* HfC (P6₃mc, No. 186): DFT-PBE lattice constant a 3.666 Å, lattice constant c 10.81 Å, density 10.06 g/cm³, mean distance to the nearest neighbour 2.159 Å, shortest distance from Hf to another atom 2.137 Å [lab value: HfC (NaCl type, Fm-3m): density = 12.67 g/cm³ (X-ray density)]
* CdMn₄S₅ (R3̄m, No. 166): DFT-PBEsol theoretical band gap 0.00 eV
* MgZnO₂ (Cm, No. 8), -2.4% [010] uniaxial strain: DFT-PBEsol (remark: doubtful) hole mass (harmonic mean over directions) 0.848 m_e
* Zr₃Ti₄N₇ (C2/m, No. 12), -1.6% [001] uniaxial strain: PET-OMAD-S (machine-learned potential) volume 10.3 Å³ per atom
* LaYAl2O6 (I-42m): HSE06@PBE theoretical band gap 5.46 eV
* FeRu (P4/mmm, No. 123), -1% [100] uniaxial strain: DFT-PBE (remark: doubtful; without LO-TO splitting) top optical phonon 166 cm⁻¹
* CdVO₃ (Cmmm, No. 65): DFT-r2SCAN density 4.337 g/cm³, mean distance to the nearest neighbour 1.893 Å, lattice constant a 5.249 Å, lattice constant b 10.21 Å, shortest distance from Cd to another atom 1.958 Å
* CaHF (F4̄3m, No. 216): PBE0 theoretical smallest direct gap 7.722 eV
* LaAlO3 (I4/mcm): DFT-PBE theoretical band gap 3.56 eV [lab value: LaAlO3 (phase not stated): band gap = 5.8 eV]
* rock-salt InSb (Fm3̄m, No. 225): DFT (LDA) density of states within about 0.2 eV of the Fermi level 0.627 states/eV per atom, mean Fermi velocity 10.13 10⁵ m/s
* NaCrO₂ (C2/m, No. 12), ε_biax = -1.5% in the (001) plane: DFT-PBEsol longest distance from Cr to its first shell of neighbours 1.994 Å, strain normal to the (001) plane 0.938 %
* In₂NP (P6̄m2, No. 187): rev-vdW-DF2 density 5.302 g/cm³, mean distance to the nearest neighbour 2.333 Å, lattice constant a 4.041 Å, lattice constant c 6.083 Å, mean distance from the In site to its 3 nearest neighbours 2.333 Å
* HfW₃Mo₂N₆ (P3̄m1, No. 164): DFT-PBEsol energy of formation -0.67 eV per atom
* GaP, sheared by +1.5% between the [110] and [001] axes: PBE+D3(BJ) mean electron mass 0.19 electron masses [lab value: GaP (F-43m): electron mass = 0.25 m_e (n-type, cyclotron mass, B along [100], pulsed-field cyclotron resonance)]
* Sr₃Mn₂O₆ (R3̄c, No. 167): DFT-r2SCAN net moment 0.18 μB per atom
* Al₂TaVO₈ (Cm, No. 8), in the unit cell of Al₂TaNbO₈: DFT-PBEsol theoretical smallest direct gap 2.211 eV
* AsSbSTe₂ (Cm, No. 8): HSE06@PBE theoretical band gap 0.45 eV
* Ba₂ZrTiO₆ (Fm3̄m, No. 225), at a pressure of 5 GPa: DFT-PBE (remark: without LO-TO splitting) top optical phonon 785 cm⁻¹
* half-Heusler LiZnN, ε_biax = -0.8% in the (110) plane: DFT-PBEsol volume 9.5 Å³ per atom [lab value: unstrained LiZnN (F-43m): volume = 9.67 Å³/atom (diffraction)]
* A-site-ordered spinel CuGaCr₄S₈: MACE-MPA-0 (machine-learned potential) volume 17.8 Å³ per atom
* ZrVSiGe (Pm, No. 6): DFT-PBEsol mean distance from the V site to its 7 nearest neighbours 2.631 Å
* CsGeCl₃ (R3m, No. 160): DFT (LDA) hole mass (harmonic mean over directions) 0.036 m_e
* NbW3 (P4/mmm): DFT (LDA) density of states within about 0.2 eV of the Fermi level 0.376 states/eV per atom, mean Fermi velocity 8.288 10⁵ m/s
* Sr₂InSbO₆ (P4/mmm, No. 123): PBE+D3(BJ) lowest optical phonon at the zone centre (negative if imaginary) -28.14 cm⁻¹